AuLaS₂ [Pc], As-on-S substitution (AsS) (next to 2 Au), 1 of 16 replaced by HSE06 hybrid DFT => calculated max. energy gap near E_F 1.441 eV, calculated E_gap (HOMO-LUMO) 1.441 eV, total spin magnetic moment of the cell 1 μ_B
Ge₂N₂O [Cmc2₁], Pb-on-Ge substitution (PbGe), 1 of 12 replaced by HISS => calculated max. energy gap near E_F 4.687 eV, calculated E_gap (HOMO-LUMO) 4.687 eV
CdMgO₃Zn [C2/m] by r2SCANh => calculated max. energy gap near E_F 2.105 eV, calculated E_gap (HOMO-LUMO) 2.105 eV
Hg2Zn3Se5 [Cm], Cl substituting for Se (site 2 of 5), 1 in 15 by HSE06 hybrid DFT => calculated max. energy gap near E_F 0.972 eV, calculated E_gap (HOMO-LUMO) 0.000 eV
Ge₃N₈Si₃ [P-6], Bi-on-Si substitution (BiSi), 1 of 6 replaced by HSE06 hybrid DFT (remark: doubtful: a missing or small moment may come from starting with too little spin, or none) => calculated max. energy gap near E_F 1.575 eV, calculated E_gap (HOMO-LUMO) 0.000 eV, total spin magnetic moment of the cell 0.000 μ_B, maximum local spin moment 0.000 μ_B
O₄SnSr₂ [Cmce], In-on-Sr substitution (InSr), 1 of 8 replaced by DFT-LDA => calculated max. energy gap near E_F 1.389 eV, calculated E_gap (HOMO-LUMO) 0.000 eV [experimental value: undoped O4SnSr2 (Cmce): optical gap = 4.6 eV (roughly, at an unstated temperature, by optical absorption)]
GeHf₂O₈Sn [Pm] by HSE06 hybrid DFT => calculated max. energy gap near E_F 4.006 eV, calculated E_gap (HOMO-LUMO) 4.006 eV
BiO₄Ta [P-1], Zr-on-Bi substitution (ZrBi) (site 2 of 2), 1 of 4 replaced by HSE06 hybrid DFT => calculated max. energy gap near E_F 4.189 eV, calculated E_gap (HOMO-LUMO) 0.000 eV [experimental value: undoped BiO4Ta (P-1): band gap = 3.06 eV (powder, UV-vis diffuse reflectance)]
orthorhombic BaSi2 [Pnma], Mn substituting for Si (site 2 of 3), 1 in 16 by HISS => calculated max. energy gap near E_F 0.680 eV, calculated E_gap (HOMO-LUMO) 0.680 eV, total spin magnetic moment of the cell 5 μ_B, maximum local spin moment 4.487 μ_B [experimental value: undoped BaSi2 (Pnma): band gap = 1.24 eV (diffuse reflectance)]
Au₂Cl₂Se [P-1] by HSE06+D3(BJ) => calculated max. energy gap near E_F 1.443 eV, calculated E_gap (HOMO-LUMO) 0.554 eV
GaInSe₂ [R3m] by CAM-B3LYP => calculated max. energy gap near E_F 3.611 eV, calculated E_gap (HOMO-LUMO) 3.611 eV
Mg₃O₄Zn [C2/c], Cu-on-Zn substitution (CuZn), 1 of 4 replaced by DD-PBE0 (remark: doubtful) => calculated max. energy gap near E_F 4.654 eV
Al₆InSb₇ [R3m], neutral missing Al atom (VAl) (site 6 of 6), 42-site supercell by DD-PBE0 (remark: doubtful) => calculated max. energy gap near E_F 0.497 eV, total spin magnetic moment of the cell 0.498 μ_B, maximum local spin moment 0.067 μ_B
LaY4LuO9 [Cm], S substituting for O (next to 2 La and 3 Y), 1 in 27 by HISS => calculated max. energy gap near E_F 5.672 eV, calculated E_gap (HOMO-LUMO) 5.672 eV
SSeZr [P3m1] by GW (G0W0@r2SCAN) => calculated max. energy gap near E_F 1.036 eV, calculated E_gap (HOMO-LUMO) 1.036 eV [experimental value: SSeZr (P-3m1): band gap = 1.46 eV (single crystal, n-type, approximate)]
tetradymite-type Sb₂SeTe₂ [R-3m] by HSE06+D3 => calculated max. energy gap near E_F 0.331 eV, calculated E_gap (HOMO-LUMO) 0.331 eV [experimental value: band gap = 0.34 eV (296 K, optical transmission)]
AgF₆NaTl₂ [R3], Cl-on-F substitution (ClF) (2-fold site), 1 of 18 replaced by HSE06 hybrid DFT => calculated max. energy gap near E_F 3.519 eV, calculated E_gap (HOMO-LUMO) 3.519 eV
SSi, nanosheet by HSEsol => calculated max. energy gap near E_F 0.922 eV, calculated E_gap (HOMO-LUMO) 0.922 eV
Ti3Si5C8 [Cm] by WC => calculated max. energy gap near E_F 1.135 eV, calculated E_gap (HOMO-LUMO) 1.135 eV
CuRhS₄Si [Imma] by GW (G0W0@r2SCAN) => calculated max. energy gap near E_F 1.583 eV, calculated E_gap (HOMO-LUMO) 1.583 eV
BaBiMg₂Sb [P3m1] by HSE06 hybrid DFT => calculated max. energy gap near E_F 1.276 eV, calculated E_gap (HOMO-LUMO) 1.276 eV
Ag₂BaSSiTe₃ [P1] by HSE06 hybrid DFT => calculated max. energy gap near E_F 1.267 eV, calculated E_gap (HOMO-LUMO) 1.267 eV
B3 MgTe, Au-on-Mg substitution (AuMg), 1 of 27 replaced by mBEEF => calculated max. energy gap near E_F 2.585 eV, calculated E_gap (HOMO-LUMO) 0.000 eV [experimental value: undoped MgTe (F-43m): band gap = 3.5 eV (quoted in the Experimental column of Table 1)]
SeTeZn₂ [P1] by HSE06 hybrid DFT => calculated max. energy gap near E_F 2.047 eV, calculated E_gap (HOMO-LUMO) 2.047 eV [experimental value: ZnSe0.5Te0.5 (alloy, F-43m): band gap = 2.12 eV]
rock-salt PbTe by DFT (PBEsol) => calculated max. energy gap near E_F 0.649 eV, calculated E_gap (HOMO-LUMO) 0.649 eV [experimental value: band gap = 0.3 eV (rock-salt)]
MoS₁₀W₄ [R3m], neutral missing S atom (VS) (site 6 of 10), 45-site supercell by optB88-vdW => calculated max. energy gap near E_F 0.460 eV, calculated E_gap (HOMO-LUMO) 0.114 eV
Bi₂MgTe₄, Pb-on-Bi substitution (PbBi) in a sheet, 1 of 8 replaced by SG4 => calculated max. energy gap near E_F 0.998 eV, calculated E_gap (HOMO-LUMO) 0.000 eV
LuO₄V [C2/c], Ru-on-Lu substitution (Ru_Lu), 1 of 4 replaced by DFT (PBEsol) (remark: doubtful) => calculated max. energy gap near E_F 1.003 eV [experimental value: undoped LuO4V (I41/amd): band gap = 3.87 eV (luminescence excitation spectra)]
Ruddlesden-Popper Ba₂O₄Zr by DD-r2SCANH => calculated max. energy gap near E_F 5.659 eV, calculated E_gap (HOMO-LUMO) 5.659 eV
β-BeO, Si-on-Be substitution (SiBe), 1 of 16 replaced by DSH => calculated max. energy gap near E_F 6.044 eV, calculated E_gap (HOMO-LUMO) 6.044 eV [experimental value: undoped BeO (P63mc): band gap = 10.6 eV]
ilmenite-type MgO₃Ti, Ca-on-Mg substitution (CaMg), 1 of 14 replaced by mBEEF => calculated max. energy gap near E_F 4.108 eV, calculated E_gap (HOMO-LUMO) 4.108 eV [experimental value: undoped MgO3Ti (geikielite, R-3): band gap = 3.7 eV]
LiS₂Y [I4₁/amd], neutral antisite Y on the Li sublattice (YLi), 32-site supercell by HSE06 hybrid DFT (remark: doubtful: a hybrid seldom loses a moment, so this one has probably kept a false state from its start) => calculated max. energy gap near E_F 2.239 eV, calculated E_gap (HOMO-LUMO) 0.000 eV, total spin magnetic moment of the cell 0.000 μ_B, maximum local spin moment 0.000 μ_B